DFT results

crystal, space group, system, method, remark, result, experimental value
HfZrS4, C2/m, "sheet, 1 layer", HSE06+D3, -, computed smallest direct gap 2.026 eV, -
Nb5Se2, I4/mmm, -, LDA, doubtful: it includes the strain energy of another functional's geometry, formation energy -0.46 eV per atom, -
(100) Nb5Au surface, Cmmm, 6.9 Å film, vdW-DF3-opt1, doubtful: it includes the strain energy of another functional's geometry, surface energy 2.41 J/m², -
MgMnSn4, Fmmm, "iron substitutional on manganese, 1 in 4", PBEsol, -, lattice constant a 9.473 Å; lattice constant b 9.468 Å; lattice constant c 11.25 Å; mean distance from the doped site to its 10 nearest neighbours 2.796 Å; change in volume per atom -1.614 %, -
MgPdCuO4, Imma, "neutral Pd vacancy, 28-atom cell, from the pure elements", r2SCAN, doubtful, formation energy 4.25 eV, -
TaNbS5, C2, -, HSE06, -, computed band gap 0.92 eV, -
SnPtSSe3, Cm, "freestanding sheet, 2 layers", TASK, doubtful, ionization potential 6.00 eV, -
(100) Ag2CuSn surface, Pmmn, 6.9 Å film, r2SCAN, -, work function 4.53 eV, -
(110) HfCu2In surface, Fm-3m, 6.7 Å film, PBEsol, -, surface energy 1.67 J/m², -
CsInBr3, R-3, "(10-10) surface, 9.4 Å film", HSE06, -, computed smallest direct gap 1.976 eV, -
TiPtAl, P6_3/mmc, "neutral platinum vacancy defect, 36-atom cell, from the pure elements", r2SCAN, -, formation energy 3.27 eV, -
MgPb2S2Se, P3m1, "neutral sulfur vacancy defect (next to 3 Mg and 3 Pb), 24-atom cell, from the pure elements", r²SCAN+rVV10, -, formation energy 3.17 eV, -
WMo, -, "(111) film, about 7 Å thick, with Ru for the outermost W", PBEsol, -, density of states within about 0.2 eV of the Fermi level 1.285 states/eV per atom, -
(100) Zn2Ga2Al3 surface, C2/m, 5.7 Å film, r2SCAN, doubtful, density of states within about 0.2 eV of the Fermi level 0.303 states/eV per atom, -
Fr2PtCl6, Fm-3m, "Br substituting for Cl, 1 in 24", PET-MAD-S 1.6 (machine-learned potential), -, substitution energy 0.30 eV, -
B5PAs2Sb2, Imm2, "(010) surface, 6.9 Å film", vdW-DF2, -, electron affinity 4.63 eV, -
Y2Sc2BBr5, C2/m, -, PBEsol, -, density of states within about 0.4 eV of the Fermi level 0.398 states/eV per atom, -
Mg2Zn3Al2, C2/m, "(100) surface, 9.1 Å film", optB88-vdW, doubtful: it includes the strain energy of another functional's geometry, surface energy 0.72 J/m², -
Ta2WTiC4, -, "film with its surfaces parallel to the (100) planes, about 9 Å thick, with Hf for the outermost Ti", MS-B86bl, -, work function 3.24 eV, -
(100) SrCuSF surface, P4/nmm, 17.5 Å film, HISS, -, computed band gap 3.04 eV, bulk SrCuSF (P4/nmm): band gap = 3.1 eV
HfTi4N4, I4/m, "lead substitutional on titanium, 1 in 16", r²SCAN+SOC, -, density of states within about 0.4 eV of the Fermi level 0.459 states/eV per atom, -
Co3Ni2Al5, -, "film with its surfaces parallel to the (101) planes, about 11 Å thick ({510} on the underlying cubic axes), with In for the outermost Al", PBEsol, -, net magnetic moment 0.10 μB per atom, -
PdGaO2, P6_3/mmc, -, SevenNet-0 (machine-learned potential), -, formation energy -1.23 eV per atom, -
Sn2S3Te, P1, "Cl substituting for Te (site 1 of 2), 1 in 4", PET-OMAD-S (machine-learned potential), doubtful: it includes the strain energy of another functional's geometry, substitution energy -1.42 eV, -
Co6Hf2ZrSi6, C2/m, -, r2SCAN, -, density of states within about 0.4 eV of the Fermi level 0.482 states/eV per atom, -
Ce2SeF4, R-3m, "Cl substituting for F (6-fold site), 25% Cl", r2SCAN, -, net spin moment of the cell 2 μB; largest spin moment on one atom 0.962 μB, -
AuCu4, Immm, -, r2SCAN, -, computed band gap 0.00 eV, -
Mg3Ni5O8, R-3m, "palladium substitutional on nickel (site 1 of 3), 1 in 10", r²SCAN+rVV10, not the ground state, net spin moment of the cell 16 μB; largest spin moment on one atom 1.680 μB, -
Ba2IrCuO6, I4/m, -, PBEsol, not the ground state; doubtful: two programs disagree under PBEsol, density of states within about 0.4 eV of the Fermi level 0.561 states/eV per atom; spin polarisation near the Fermi level 19.80 %, -
(11-20) CaAuSb surface, P6_3mc, 7.0 Å film, PBEsol, -, mean distance to the nearest neighbour 2.854 Å; distance between the film's outermost nuclei 5.163 Å; shortest distance between two atoms 2.748 Å, -
ordered In0.5Ga0.5S0.125Se0.875, Cm, "neutral sulfur-on-indium antisite defect (site 3 of 4), 48-atom cell", r²SCAN+rVV10, -, net spin moment of the cell 0.971 μB; largest spin moment on one atom 0.446 μB, -
Ti2N, P-3m1, "Se substituting for N, 1 in 9", HSE06, -, substitution energy 3.89 eV, -